formula	symmetry	case	functional	result	measured
trigonal As1 Ge1 Rb1	P3m1	-	PET-OMat-S (machine-learned potential)	elastic constant C44 16.73 GPa; Poisson's ratio (Hill average) 0.269; longitudinal speed of sound in a polycrystal 3.459 km/s; transverse speed of sound in a polycrystal 1.944 km/s; elastic Debye temperature 206.7 K	-
monoclinic S4 Sn1 Te1	C2/m	-	r2SCAN+D3(BJ)	lowest optical phonon at the zone centre (negative if imaginary) 21.71 cm⁻¹	-
tetragonal C1 Mg1 Ti1 Zr2	P4/mmm	-	AM05	calculated band gap 0.00 eV	-
cubic Al2 Rh1 Ru1	Fm-3m	-	BEEF-vdW	lowest optical phonon at the zone centre (negative if imaginary) 210.6 cm⁻¹	-
chalcopyrite magnesium silicon phosphide	-	at the lattice parameters of CdSiP₂	DD-PBE0+SOC	calculated band gap 2.20 eV	unstrained MgSiP2 (chalcopyrite, I-42d): band gap = 2.34 eV (UV-vis-NIR transmittance)
tetragonal Ca2 Ga1 Nb1 O6	I4/m	-	GGA-PBEsol	volume 11.5 Å³/atom	-
Rb2CdF4	I4/mmm	-	GGA-PBEsol	mean electron mass 0.51 m_e	-
orthorhombic Cd1 Hg3 Te4	Amm2	-	PET-MAD-S 1.6 (machine-learned potential)	energy of formation -0.25 eV/atom	-